When Ba2WO5 [Pnma] (+1.5% biaxial strain in the (001) plane, other dimensions held) is calculated with DFT-HSE06, the calculated band gap is 4.30 eV. In experiments on unstrained Ba2WO5 (Pnma), the band gap is 3.9 eV (powder, UV-vis diffuse reflectance). When AgCo3CuAl3 [P4mm] is calculated with r2SCAN+rVV10, the net moment is 0.55 μB per atom. When Sc2FeAl4Sn2 [I4/mmm] is calculated with DFT-r2SCAN, the volume is 18.9 Å³ per atom. When CoIn2GeO6 [R3] is calculated with CHGNet 0.3.0 (machine-learned potential), the lowest optical phonon at the zone centre (negative if imaginary) is 77.43 cm⁻¹. When mercuric chloride [Pnma] (+4.5% biaxial strain in the (100) plane) is calculated with evGW0@r2SCAN, the calculated smallest direct gap is 6.130 eV. As measured, unstrained HgCl2 (Pnma) has a band gap of 4.4 eV. We ran DFT-HSE06 on Ti2Ta2Ru2Co3Ni3 [P1] (remark: doubtful: it includes the strain energy of another functional's geometry) and found that its energy of formation is -0.01 eV per atom. We ran MACE-MPA-0 (machine-learned potential) on Mg3Be2Se2Te3 [Imm2] and found that its shear modulus (Hill average) is 16.54 GPa, its Young's modulus (Hill average) is 44.55 GPa, its Poisson's ratio (Hill average) is 0.347, its longitudinal speed of sound in a polycrystal is 4.234 km/s, its transverse speed of sound in a polycrystal is 2.051 km/s and its elastic Debye temperature is 229.7 K. We ran PET-OMat-S (machine-learned potential) on Y2Pt6Al [C2/m] (-0.75% biaxial strain in the (001) plane) and found that its energy relative to the unstrained cell is 1.713 meV/atom and its mean in-plane stress, positive in tension is -2.043 GPa. We ran DFT (LDA) on C6H12Se2 [P-1] and found that its calculated smallest direct gap is 1.855 eV. When CuAu-ordered copper indium sulfide (+0.8% biaxial strain in the (001) plane) is calculated with PBE0, the calculated smallest direct gap is 1.271 eV and the median energy of the optical transitions is 6.000 eV. Experiment gives unstrained CuInS2 (chalcopyrite, I-42d) a band gap of 1.53 eV (300 K). When Ga4AlP2As3 [Imm2] is calculated with vdW-DF3-opt1, the mean electron mass is 0.07 electron masses. We ran DFT-HSE06 on LaNi2S4 [I41/a] (spins alternating (001) planes) (remark: doubtful: the cells may differ in a second way, such as a distortion that only some of them made, so their differences needn't come from the stated change) and found that its energy relative to the ferromagnetic start is -123.4 meV per Ni atom. We ran optPBE-vdW on Hf4Ru3Co [Pmmm] and found that its net moment is 0.09 μB per atom. We ran DFT-PBEsol on Ta3Ru3GeSi2 [P-62m] and found that its volume is 14.7 Å³ per atom. We ran rMS-RPBEl on GaAl5SbAs5 [Pmm2] (+3% shear strain between [100] and [010]) and found that its mean electron mass is 0.19 electron masses. When RbLiCoSe2 [I-4m2] (on the lattice of RbLiCdSe2) is calculated with DFT (LDA), the net moment is 0.58 μB per atom.